DFT results

Al$_2$Ni (I4/mmm), -1% (001) biaxial strain by r2SCAN → density of states within about 0.2 eV of the Fermi level 0.252 states/eV per atom, mean Fermi velocity 8.049 10⁵ m/s
WVSn2S8 (C2/m) by PBEsol → calculated band gap 0.00 eV
LuInO3 (Pnma) by PBE → formation energy -2.52 eV per atom
L12 NiPt$_3$ (Pm-3m) by PBEsol → density of states within about 0.2 eV of the Fermi level 1.589 states/eV per atom, spin polarisation near the Fermi level -43.56 %, shear modulus (Hill average) 99.64 GPa, Young's modulus (Hill average) 266.3 GPa, elastic constant C11 369.4 GPa, elastic constant C12 222.0 GPa
CdSe$_3$Zn$_2$ (P3m1), +0.5% uniaxial strain parallel to [11-20] by PET-MAD-S 1.6 (machine-learned potential) → volume 24.8 Å³ per atom
CSi$_3$ (P-4m2) by r2SCAN → elastic Debye temperature 798.9 K
AuSbPBr (P3m1), at 2 GPa by PBE → lattice constant a 3.753 Å, lattice constant c 22.26 Å, density 7.882 g/cm³, mean distance to the nearest neighbour 2.735 Å, mean distance from the P site to its 6 nearest neighbours 2.638 Å
FeNi$_6$Pt (Pmm2) by PBEsol (remark: doubtful: it includes the strain energy of another functional's geometry) → formation energy -0.03 eV per atom
Cd$_2$MgS$_3$ (Imm2) by PBEsol → lowest optical phonon at the zone centre (negative if imaginary) 54.55 cm⁻¹, mean electronic relative permittivity 5.397, long-wavelength refractive index (mean over directions) 2.323
CaNi$_2$O$_6$Si (Cc) by PBE+U → lattice constant a 10.12 Å, lattice constant b 8.883 Å, lattice constant c 5.314 Å, β of the conventional cell 107.6 °
B2 LaMg (Pm-3m) by PBEsol → lattice constant a 3.905 Å, density 4.550 g/cm³, mean distance to the nearest neighbour 3.382 Å; vs experimental value: a = 3.963 Å (CsCl type)
FeNi$_2$O$_6$Sb (R3), +2% (0001) biaxial strain by PBE → largest spin moment on one atom 1.522 μB, mean in-plane stress, positive in tension 6.016 GPa
GaHg$_2$Ni$_3$ (P4/mmm) by PBE → elastic constant C33 144.5 GPa, elastic constant C44 57.19 GPa, Poisson's ratio (Hill average) 0.379
A-type La$_2$O$_3$ by PBE+D3(BJ) → calculated smallest direct gap 3.978 eV; vs experimental value: La2O3 (C-form, Ia-3): optical gap = 5.6 eV (film, onset of strong absorption, UV absorption edge)
Cl$_2$H$_4$MgO$_2$ (C2/m), strained +3.38% in shear between [001] and [010] by PBE → static dielectric constant 5.4
Ag3Cu2NiSn2 (R3m), at 4 GPa by SevenNet-l3i5 (machine-learned potential) → volume 16.2 Å³ per atom
C$_2$O$_6$Sn (C2) by PBEsol → calculated smallest direct gap 3.239 eV
FeS, sheet, uniaxial strain ε$_{yy}$ = -0.75%, y in-plane and ⊥ shortest lattice vector by PBEsol → work function 4.87 eV
In$_2$N$_5$Sc$_2$Y (R-3m), +1% (11-20) biaxial strain by PBEsol (remark: doubtful) → electron effective mass 0.55 electron masses
C$_6$Si$_5$Ta (R3) by rev-vdW-DF2 (remark: doubtful) → density of states within about 0.4 eV of the Fermi level 0.218 states/eV per atom
CdZnTe2 (P3m1), +3% biaxial strain in the (0001) plane by LDA → calculated smallest direct gap 0.716 eV
Ag$_4$PSbSr (R3m) by PBEsol → lattice constant a 4.549 Å, lattice constant c 24.39 Å, density 7.656 g/cm³, mean distance to the nearest neighbour 2.736 Å, shortest distance from Sr to its first shell of neighbours 3.170 Å, longest distance from Sr to its first shell of neighbours 3.807 Å
Ba$_2$ClF$_3$ (R3m) by PBEsol → density 4.328 g/cm³, mean distance to the nearest neighbour 2.639 Å, lattice constant a 4.386 Å, lattice constant c 25.36 Å, mean distance from the Ba site to its first shell of neighbours 2.649 Å
smithsonite (CO$_3$Zn) (R-3c), +2.25% (0001) biaxial strain by PBEsol → volume 9.6 Å³ per atom; vs experimental value: unstrained CO3Zn (R-3c): volume = 9.39 Å³/atom (diffraction)
LaO$_4$RbTi (I4mm), -2.4% (100) biaxial strain by CHGNet 0.3.0 (machine-learned potential) → volume 16.5 Å³ per atom
BiCuMg (P4/nmm) by PBE+D4 (remark: doubtful: the cell isn't fully relaxed) → calculated band gap 0.00 eV
NbO$_4$Y (P2/c), starting from a monoclinic Pc cell by PBE0@PBE → calculated band gap 6.09 eV; vs experimental value: NbO4Y (C2/c): optical gap = 4.4 eV (luminescence excitation spectrum)
CrCuK$_4$S$_4$ (I222), -1% (001) biaxial strain by PW91 → magnetic moment 0.30 μB per atom
Co$_2$Ni$_2$RuSi$_{10}$ (R3m), (0001) in-plane biaxial strain of +3.6%, no out-of-plane cell relaxation by PBEsol → mean distance to the nearest neighbour 2.351 Å, shortest distance from Co to its first shell of neighbours 2.276 Å, longest distance from Co to its first shell of neighbours 2.391 Å
GeHfO$_4$ (I-4m2) by PET-OMat-S (machine-learned potential) → elastic constant C44 46.64 GPa, Poisson's ratio (Hill average) 0.350, longitudinal speed of sound in a polycrystal 6.020 km/s, transverse speed of sound in a polycrystal 2.889 km/s, elastic Debye temperature 415.4 K
AuCdLiSn (F-43m) by optB88-vdW → density of states within about 0.2 eV of the Fermi level 0.260 states/eV per atom
HgSSeZn (R3m) by SevenNet-l3i5+D3(BJ) (machine-learned potential) → bulk modulus 56 GPa